Calculated properties

Within PET-MAD-S 1.6+D3(BJ) (machine-learned potential), β-Ca3Al2N4 is found to have a volume of 13.1 Å³/atom. In experiments on it, the volume is 13.42 Å³/atom (293 K, diffraction).
InGa5N6 (P3m1) was studied in GGA-PBEsol, where its volume equals 12.0 Å³/atom.